DFT-r2SCAN gives InGa$_2$SnS$_6$ (C2/c) an average QTAIM atomic volume of In of 15.5 Å^3, an average QTAIM atomic volume of Ga of 12.8 Å^3, an average QTAIM atomic volume of Sn of 17.9 Å^3 and an average QTAIM atomic volume of S of 27.4 Å^3. r2SCAN shifted to the HSE06 gap predicts that RbLiS (P4/nmm) has a long-wavelength refractive index of 1.91, an optical permittivity ε$_{opt}$ of 3.64, a refractive index n (λ = 589 nm) of 1.97, a zero-frequency electronic birefringence Δn(0) of 0.009, a birefringence at a wavelength of 589 nm of 0.011 and an Abbe no. of 20. DFT-r2SCAN predicts that La$_3$Au$_4$Zn$_4$ (Immm) has an electron occupation of the 3d subshell per zinc atom of 10 and a Zn 3d-band center vs. E$_F$ (occupied states) of -7.46 eV. r2SCAN+U gives LiLa$_2$FeO$_6$ (R$\bar{3}$) an electron mass m* in the basal (ab) plane of 2.9 m₀ and an effective mass of electrons along the crystallographic c axis of 2.0 m₀. r2SCAN + SOC gives Sr$_2$SnSe$_5$ (P2$_1$2$_1$2) a magnitude of the valence-band spin splitting of 10 meV, a valence-band spin-splitting constant of 0.15 eV Å, a spin splitting of the conduction band of 0.00 meV and a conduction band spin splitting parameter α$_c$ of 0.10 eV Å. DFT-r2SCAN predicts that Ba4Nb4O11 (P4/mmm) has a mean atoms-in-molecules (AIM) charge on Ba of 1.49 e, a mean atoms-in-molecules (AIM) charge on Nb of 2.20 e and a mean atoms-in-molecules (AIM) charge on O of -1.34 e. r2SCAN+rVV10 gives Tl$_5$Br$_4$F (I4/mmm) a hole effective mass in the ab plane of 0.51 m₀ and a m$_h$* along c of 17 m₀. DFT-r2SCAN predicts that La5In2Si (Pbam) has an unscreened Drude plasma energy of 1.97 eV, a minimum unscreened plasma energy over polarizations of 1.57 eV, a lowest plasmon energy of 11.80 eV, a plasmonic figure of merit −ε′/ε″ at 633 nm of 0.07, a fraction of incident sunlight absorbed by an opaque specimen of 42 % and a visible transmittance T$_{vis}$ at a film thickness of 10 nm of 24 %. r2SCAN+U predicts that CsNiP3O9 (R3) has a Néel temperature T$_N$ of 1.9 K, a mean-field ordering temperature of 2.8 K, a T$_{CW}$ of -3.5 K, a spin-wave bandwidth of 0.75 meV, a maximum magnon propagation speed of 0.49 km/s and a lowest magnon propagation speed of 0.23 km/s. DFT-r2SCAN predicts that BaO$_3$ (Aea2) has a m*$_h$,b of 2.2 m₀, a m*$_h$,a of 2.9 m₀ and a m$_h$* along c of 3.3 m₀. DFT-r2SCAN predicts that ScMnCu$_4$Al$_2$ (P4/mmm) has a R(450 nm) of 39 %, a R(550 nm) of 47 %, a R(633 nm) of 59 % and a R(650 nm) of 61 %. DFT-r2SCAN predicts that Mg$_6$IrPt$_2$ (P$\bar{3}$m1) has a mean atoms-in-molecules (AIM) charge on Mg of 1.53 e, a mean atoms-in-molecules (AIM) charge on Ir of -2.30 e and a mean atoms-in-molecules (AIM) charge on Pt of -3.45 e. DFT-r2SCAN gives Sc$_2$HfAl$_6$ (P6/mmm) a N_3d(E$_F$) of Sc in states/(eV·Sc atom) of 0.53, a N_5d(E$_F$) of Hf in states/(eV·Hf atom) of 0.57 and a N_3p(E$_F$) of Al in states/(eV·Al atom) of 0.14. DFT-r2SCAN gives KPuP$_2$S$_7$ (P2$_1$/c) a B/G ratio of 1.97, a P-wave velocity V$_P$ of 3.35 km/s, a transverse speed of sound of 1.84 km/s, an average sound velocity of 2.05 km/s, a T$_{Debye}$ of 209 K and a theoretical minimum κ$_L$ of 0.46 W/mK. DFT-HSE06 gives C$_{22}$H$_{40}$N$_6$NiO$_2$ (P$\bar{1}$) a calculated E$_g$^dir of 4.88 eV. r2SCAN+U predicts that NaFeP2O7 (P21/c) has a total magnetic moment per atom of 0.00 Bohr magnetons per atom. DFT-r2SCAN predicts that Ti$_3$Pt$_3$Al$_2$ (P6$_3$/mcm) has a mean imaginary dielectric constant ε₂ due to interband transitions at wavelengths of 800 to 2500 nm of 42. r2SCAN + SOC gives Cs2Ce2SnS6 (C2/m) a magnitude of the valence-band spin splitting of 0.00 meV, a valence-band spin-splitting constant of 0.00 eV Å, a spin splitting of the conduction band of 0.00 meV and a conduction band spin splitting parameter α$_c$ of 0.00 eV Å. DFT-r2SCAN gives Sc3Zn8 (Immm) an ε$_1$ at 633 nm of -4.4 and an imaginary relative permittivity (2nk) at 633 nm of 11. DFT-r2SCAN predicts that ScRuRhGa (Pmmm) has an imaginary dielectric function ε$_2$ (interband only) at 3 eV of 13 and an imaginary dielectric function ε$_2$ (interband only) at 5 eV of 12. r2SCAN+U+rVV10 gives CoCl$_2$·2H$_2$O (C2/m) a m$_h$* along c of 0.54 m₀. DFT-r2SCAN predicts that CuAg$_4$Ga$_4$ (I4/mmm) has a minimum Cu–Ag interatomic distance of 2.81 Å and a minimum Ag–Ga interatomic distance of 2.82 Å. DFT-r2SCAN gives ZrNb$_3$Co$_8$ (P3m1) a N_4d(E$_F$) of Zr in states/(eV·Zr atom) of 0.69, a N_4d(E$_F$) of Nb in states/(eV·Nb atom) of 0.84 and a N_3d(E$_F$) of Co in states/(eV·Co atom) of 0.74. DFT-r2SCAN predicts that K$_2$Cd$_3$F$_8$ (C2/m) has an E$_f$ of -2.62 eV per atom. DFT-r2SCAN predicts that Hf$_2$Pd$_3$Cu (P4mm) has a mean imaginary dielectric constant ε₂ due to interband transitions at wavelengths of 800 to 2500 nm of 22. r2SCAN+rVV10 predicts that BaYAuSe$_3$ (Cmcm) has an electron occupation of the 5p subshell per barium atom of 6.0, a VBM-referenced center of mass of the occupied Ba 5p partial DOS of -13.11 eV, an electron occupation of the 4d subshell per yttrium atom of 1.9, an electron occupation of the 5d subshell per gold atom of 9.6, a VBM-referenced center of mass of the occupied Au 5d partial DOS of -3.92 eV and an electron occupation of the 4p subshell per selenium atom of 4.9. r2SCAN+rVV10 gives Ba$_6$Bi$_2$PN (P2$_1$/c) an electron effective mass at 6° from the normal to the ab plane of 0.52 m₀, an electron effective mass along the b axis of 0.56 m₀ and an electron effective mass along a direction 6° from [100] of 1.2 m₀. r2SCAN+rVV10 gives CsBiZn2Cl8 (R-3) a minimum Zn–Cl interatomic distance of 2.18 Å, a minimum Bi–Cl interatomic distance of 2.72 Å and a minimum Cs–Cl interatomic distance of 3.68 Å. DFT-r2SCAN gives CuAgAu$_6$ (P4/mmm) a resistivity–mean free path product along the worst axis of 10.7 ×10⁻¹⁶ Ω m². r2SCAN+rVV10 predicts that LaBiSb (Cmcm) has a mean imaginary dielectric constant ε₂ due to interband transitions at wavelengths of 800 to 2500 nm of 22. DFT-r2SCAN predicts that zinc (C2/m) (remark: metallic, and in good metals electrons carry most of the heat) has a κ$_e$ (Wiedemann–Franz, 300 K) of 86 W/mK, a B/G ratio of 1.98, a P-wave velocity V$_P$ of 4.19 km/s, a transverse speed of sound of 2.30 km/s, an average sound velocity of 2.57 km/s, a T$_{Debye}$ of 314 K and a theoretical minimum κ$_L$ of 0.83 W/mK. As measured, Zn (P63/mmc) has a longitudinal speed of sound of 4170 m/s, or 4.17 km/s (298 K, rolled), a transverse speed of sound of 2.44 km/s (polycrystal, 295 K) and a mean speed of sound of 2.708 km/s (Debye average of CRC Handbook measured speeds). As measured, Zn (hexagonal, P63/mmc) has a Debye temperature of 310 K. DFT-r2SCAN predicts that MgGa2Al3 (C2/m) has an electron occupation of the 4s subshell per gallium atom of 1.3, a Ga 4s-band center vs. E$_F$ (occupied states) of -5.89 eV, an electron occupation of the 4p subshell per gallium atom of 2.4, a Ga 4p-band center vs. E$_F$ (occupied states) of -3.77 eV, an electron occupation of the 3p subshell per aluminum atom of 2.0 and an Al 3p-band center vs. E$_F$ (occupied states) of -4.43 eV.